VSnS3Se (space group P3m1, no. 156) was studied in HSE06, where its largest spin moment on one atom equals 1.253 μB.
In experiments on PbZrO3 (Pbam), the volume is 14.25 Å³/atom (300 K, diffraction). rhombohedral lead zirconate (space group R3m, no. 160) was studied in PBEsol, where its volume equals 14 Å³/atom.
Within r2SCAN, cubic strontium titanate (space group Pm-3m, no. 221) (remark: doubtful) is found to have a hole mass (harmonic mean over directions) of 1.156 m_e.
Within optB88-vdW, HfSiC2 (space group P3m1, no. 156) is found to have a calculated smallest direct gap of 1.095 eV.
Within rigid-ion Morse (force field), ordered Mg0.5Zn0.5O (space group Pmm2, no. 25) (P-4m2 ordering) is found to have an energy relative to the Pm order of 0.259 meV/atom.
Within PBEsol, ZnCdS2O8 (space group Amm2, no. 38) is found to have a formation energy of -1.4 eV/atom.
Within GFN1-xTB (tight binding), Nb4S3Se5 (space group P3m1) (+1.5% biaxial strain in the (0001) plane) (remark: doubtful: the average over energy may be far from the value at the Fermi level itself, and can even change the other way) is found to have a density of states within about 0.4 eV of the Fermi level of 1.052 states/eV per atom.
Within SevenNet-0 (machine-learned potential), MnFePtNi9 (space group Amm2, no. 38) (-1.2% (001) biaxial strain) is found to have an energy relative to the unstrained cell of 3.082 meV/atom and a mean in-plane stress, positive in tension of -3.627 GPa.
In the lab, unstrained Ti2N (I41/amd) shows a volume of 12.58 Å³/atom (diffraction). Within PBE, δ′-Ti2N (space group I41/amd) (+1.5% biaxial strain in the (001) plane) is found to have a volume of 13 Å³/atom.
MnFe3 (space group Cmmm, no. 65) was studied in SevenNet-0 (machine-learned potential), where its formation energy equals 0.0 eV/atom.
Cs2Pb2Br5I (space group Cmmm, no. 65) (+1.6% biaxial (010) strain at constant perpendicular cell length) was studied in PBEsol, where its calculated band gap equals 1.5 eV.
Ni3Cu (space group Cmmm, no. 65) was studied in PBE, where its net magnetic moment equals 0.3 μB/atom.
AgBiO2 (space group R-3m, no. 166) was studied in LDA, where its formation energy equals -0.9 eV/atom.
GaBP2 (space group P-3m1, no. 164) was studied in PBEsol, where its volume equals 14 Å³/atom.
Within MACE-MPA-0 (machine-learned potential), Hf3MoN2 (space group Imm2, no. 44) (remark: without LO-TO splitting) is found to have a highest zone-center phonon frequency of 527 cm-1.
Within EAM (force field), Au2Ag3Cu3 (space group P4mm) (remark: without LO-TO splitting) is found to have a highest zone-center phonon frequency of 201 cm-1.
Within EAM (force field), Au2PdAg (space group F-43m, no. 216) is found to have a volume of 17 Å³/atom.
When unstrained ZnO (P63mc) is measured, the electron mass is 0.26 m_e (average over directions if wurtzite). Within BLYP, B3 zinc oxide (+3% (111) biaxial strain) is found to have a mean electron effective mass of 0.12 m_e.
Within PBE+D3(BJ), CaMgCd2Cl8 (space group P2/m, no. 10) ([010], [100] shear strain component = +1.12%) is found to have a mean electron effective mass of 0.47 m_e.
Within PBE+D3(BJ), gallium(II) sulfide (space group R3m, no. 160) (+3.6% strain along [0001], no Poisson relaxation) is found to have a mean distance to the nearest neighbour of 2.344 Å, a shortest distance from S to its first shell of neighbours of 2.344 Å and a longest distance from S to its first shell of neighbours of 2.344 Å.
Within r2SCAN, ScLuO3 (space group P3m1, no. 156) is found to have a hole mass (harmonic mean over directions) of 0.928 m_e.
VSnSe4 (space group P2/m, no. 10) (under uniaxial strain of -3% in the [010] direction) was studied in rVV10, where its lattice constant a equals 5.959 Å, its lattice constant b equals 3.513 Å, its lattice constant c equals 6.875 Å, its density equals 5.612 g/cm³, its mean distance to the nearest neighbour equals 2.578 Å and its shortest distance from V to its first shell of neighbours equals 2.533 Å.
Zr3C (space group P6322) was studied in SevenNet-0 (machine-learned potential), where its volume equals 19 Å³/atom.
A freestanding sheet of InGaSSe (strained +3% along both in-plane axes) was studied in PET-OMat-S+D3(BJ) (machine-learned potential) (remark: without LO-TO splitting), where its highest zone-center phonon frequency equals 277 cm-1.
Within RPBE+D3, LiAgB2 (space group P-6m2) (at 6 GPa) is found to have a density of states within about 0.2 eV of the Fermi level of 0.147 states/eV per atom.
Ba2TiSnO6 (space group P4/mmm, no. 123) was studied in MACE-MPA-0+D3(BJ) (machine-learned potential), where its volume equals 14 Å³/atom.
Within r2SCAN, ZrHf5C6 (space group C2/m, no. 12) is found to have a volume of 13 Å³/atom.
ordered WSe0.5Te1.5 (space group P3m1, no. 156) (at 1.5 GPa) was studied in HSE06@PBE, where its calculated band gap equals 1.0 eV.
Hf2Ti2VN5 (space group I4/mmm) was studied in MACE-MPA-0 (machine-learned potential), where its elastic constant C44 equals 89.03 GPa, its Poisson's ratio (Hill average) equals 0.292, its longitudinal speed of sound in a polycrystal equals 6.651 km/s, its transverse speed of sound in a polycrystal equals 3.607 km/s and its elastic Debye temperature equals 547.9 K.
Experiment gives Mo2S3Se (alloy, P63/mmc) an optical gap of 1.79 eV (1 layer, photoluminescence). Mo2S3Se (space group P-3m1) (+1% biaxial strain in the (0001) plane) was studied in HSE06@PBE, where its calculated band gap equals 1.0 eV.
Within PET-OMat-S (machine-learned potential), Mg3CTe (space group Pm-3m, no. 221) (+0.8% (001) biaxial strain) is found to have a volume of 18 Å³/atom.
In2Hf2O5Se2 (space group I4/mmm, no. 139) (at 4 GPa) was studied in r²SCAN+rVV10, where its calculated band gap equals 0.0 eV.